Computed values

Formula & Space group & System & Theory & Remark & Result & measured \\
\hline
MgZnHf2O6 & R3 & -0.5% biaxial strain in the (11-20) plane & DFT-PBEsol & - & calculated min. direct gap 4.217 eV & - \\
Zn6As3BrCl2 & P31m & - & PBE+D3(BJ) & - & calculated band gap 0.00 eV & - \\
CsRbPb2Cl6 & P4/mmm & - & DFT-PBE & - & ΔH_f -1.66 eV/atom & - \\
Mg3ZnO4 & Imm2 & -1% uniaxial strain along [100] & DFT-PBE & - & a-axis lattice constant 3.479 Å; lattice parameter b 8.608 Å; lattice parameter c 6.105 Å; density 3.674 g/cm3; mean NN distance 2.019 Å; min. Mg–1NN distance 2.011 Å & - \\
GeHfCSn & R3m & - & DFT-PBEsol & - & a-axis lattice constant 3.688 Å; lattice parameter c 20.86 Å; density 7.739 g/cm3; mean NN distance 2.299 Å; min. Hf–1NN distance 2.197 Å; distance from Hf to its farthest first-shell neighbor 2.197 Å & - \\
BaSr2Mn3O9 & P-3m1 & - & PET-OMat-S (machine-learned potential) & not the ground state & isotropic shear modulus μ (Hill approximation) 81.59 GPa; isotropic Young's modulus in the Voigt–Reuss–Hill (VRH) scheme 197.5 GPa; C11 230.9 GPa; C12 60.28 GPa; C13 50.65 GPa; C33 237.5 GPa & - \\
BaSrNb2O6 & P4/mmm & - & LAK & doubtful: it includes the strain energy of another functional's geometry & ΔH_f -3.04 eV/atom & - \\
BaCoFeAs2 & I-4m2 & - & MACE-MPA-0 (machine-learned potential) & - & C44 40.67 GPa & - \\
HfSc3 & P-6m2 & - & RPBE & - & cell volume per atom 24.8 Å³ per atom & - \\
SrZnH4 & P4/mmm & - & MACE-MPA-0 (machine-learned potential) & - & ΔH_f -0.01 eV/atom & - \\
GaAlO3 & R3c & +1.5% biaxial strain in the (0001) plane, other dimensions held & DFT-PBE & - & calculated band gap 3.65 eV & GaAlO3 (alloy, R-3c): band gap = 6.45 eV (film, XPS energy-loss onset) \\
Pb3Zr2TiO9 & Cm & +0.75% uniaxial strain along [001] & DFT-PBE & - & cell volume per atom 14.3 Å³ per atom & - \\
CaHgOS & P63mc & +1.6% biaxial strain in the (0001) plane, other dimensions held & HSE06@PBE & - & calculated min. direct gap 1.736 eV & - \\
Nb4CN2 & I4/mmm & +0.75% biaxial strain in the (001) plane & PET-OMAD-S (machine-learned potential) & - & elastic strain energy 2.281 meV atom⁻¹; direction-averaged in-plane stress σ_ip (positive for tension) 4.028 GPa & - \\
MgZnCl4 & P2/m & - & rVV10 & - & cell volume per atom 21.9 Å³ per atom & - \\
W3MoGeSi7 & Pmm2 & - & PET-MAD-S 1.6 (machine-learned potential) & - & isotropic shear modulus μ (Hill approximation) 170.6 GPa; isotropic Young's modulus in the Voigt–Reuss–Hill (VRH) scheme 396.2 GPa; Voigt-Reuss-Hill Poisson ratio ν_VRH 0.161; polycrystalline P-wave velocity 6.713 km/s; transverse elastic wave velocity in the polycrystal 4.266 km/s; Debye temperature derived from elastic moduli 586.1 K & - \\
In2CS & R-3m & - & PET-MAD-S 1.6 (machine-learned potential) & - & lowest optical phonon frequency at Γ (imaginary shown as negative) 74.80 cm^-1 & - \\
TmLa2Mn9Ga6 & P6/mmm & - & DFT-PBE & - & a-axis lattice constant 9.225 Å; lattice parameter c 4.201 Å & - \\
TiVO4 & I-4m2 & - & DFT-PBE & - & mean density of states in a window of roughly ±0.2 eV centred on E_F 0.547 states/eV per atom; near-E_F spin polarization 95.33 %; highest spin magnetic moment among all atomic sites 0.792 μ_B & - \\
Al2PAs & R3m & - & DFT-PBE & - & ΔH_f -0.56 eV/atom & - \\
TiMoS4 & P-6m2 & at 2 GPa & GFN1-xTB (tight binding) & - & cell volume per atom 17.0 Å³ per atom & - \\
hexagonal Ti3Sn & - & +4.5% shear strain between [11-20] and [0001] & PET-OMat-S (machine-learned potential) & - & elastic strain energy 3.005 meV atom⁻¹; τ_shear 1.296 GPa & - \\
CaCdI4 & P2/m & - & PET-OMat-S+D3(BJ) (machine-learned potential) & - & cell volume per atom 37.4 Å³ per atom & - \\
manganese telluride (MnTe) & P63/mmc & +2% biaxial strain in the (11-20) plane & DFT-PBE & - & ⟨v_F⟩ 3.361 10⁵ m/s; highest spin magnetic moment among all atomic sites 3.856 μ_B & MnTe (P63/mmc): ordered moment = 4.62 μB (for Mn, at 2 K, by neutron diffraction, on a single crystal) \\